Simulation summary

- BaP2S4Si3 (P21, monoclinic): r2SCAN+rVV10 theoretical band-gap energy 1.7 eV
- Au3KS2 (P-3m1, trigonal): HSEsol theoretical band-gap energy 2.2 eV
- Co7Ga (Fm-3m, cubic): r2SCAN theoretical band-gap energy 0.0 eV
- RbSb4F13 (I4/m): HSE06 theoretical band-gap energy 6.1 eV
- CsLiLu2Se4 (R-3m, rhombohedral): HSE06 theoretical band-gap energy 2.5 eV
- InKS2 (R-3m, rhombohedral): r2SCAN theoretical band-gap energy 2.5 eV
- KNbSe2 (P63/mmc, hexagonal): r2SCAN+rVV10 theoretical band-gap energy 0.9 eV
- LiNbO3-type FeGaO3 (R3c, rhombohedral): r2SCAN theoretical band-gap energy 1.8 eV [expt.: FeGaO3 (rhombohedral, R3c): band gap 2.26 eV (film, nanostructure, UV-vis absorption)]
- BFO4S (Cc, monoclinic): r2SCAN theoretical band-gap energy 7.5 eV
- H3NaO8S2 (P1, triclinic): HSE06 theoretical band-gap energy 7.9 eV
- LiP4Ru4Zn (P4/mmm, tetragonal): r2SCAN theoretical band-gap energy 0.0 eV
- CuF6Ta (I4/m, tetragonal): HSE06 theoretical band-gap energy 2.9 eV
- BrCLaO4 (Amm2, orthorhombic): HSE06 theoretical band-gap energy 3.4 eV
- AcAsSe (P21/m, monoclinic): HSE06 theoretical band-gap energy 0.9 eV
- Au3CsK2Sb2 (R-3m, rhombohedral): DD-RSH-CAM with spin-orbit coupling theoretical band-gap energy 1.5 eV
- Cd2Cl6CsK (Fm-3m, cubic): r2SCAN+rVV10 theoretical band-gap energy 2.5 eV
- Hg3I2Te2 (I213, cubic): HSE06 theoretical band-gap energy 2.5 eV [expt.: Hg3I2Te2 (monoclinic, C2/c): band gap 2.1 eV]
- HSe2Y (P21/m, monoclinic): r2SCAN theoretical band-gap energy 2.0 eV
- TiVMo (Pnma): r2SCAN theoretical band-gap energy 0.0 eV
- BeGeO4Sr (Cc, monoclinic): r2SCAN theoretical band-gap energy 4.9 eV
- GeMn3O12Pr4 (P-1, triclinic): r2SCAN+U (remark: 4f levels left out) theoretical band-gap energy 0.1 eV
- N3Na4Re (Cc, monoclinic): HSE06 theoretical band-gap energy 3.7 eV
- CsSbTe3 (P21/c, monoclinic): HSE06 theoretical band-gap energy 0.9 eV
- InRbSe6Sn2 (P1, triclinic): HSE06 theoretical band-gap energy 2.2 eV
- FH2O2Y (P-1, triclinic): DD-r2SCANH with spin-orbit coupling theoretical band-gap energy 9.1 eV
- O3YbZr (R-3, rhombohedral): HSE06 theoretical band-gap energy 2.0 eV
- defect chalcopyrite ZnGa2S4 (I-4): HSE06 theoretical band-gap energy 3.5 eV
- BeBr2 (Pmc21, orthorhombic): HSE06+D3 theoretical band-gap energy 5.8 eV
- BrCY2 (I41/amd, tetragonal): r2SCAN theoretical band-gap energy 0.0 eV
- TlPF6 (Pa-3): an optimally tuned hybrid with spin-orbit coupling theoretical band-gap energy 10.0 eV
- F3HgTl (R3c, rhombohedral): HSE06 theoretical band-gap energy 3.8 eV
- AgCuF6K2 (R3, rhombohedral): HSE06 theoretical band-gap energy 2.4 eV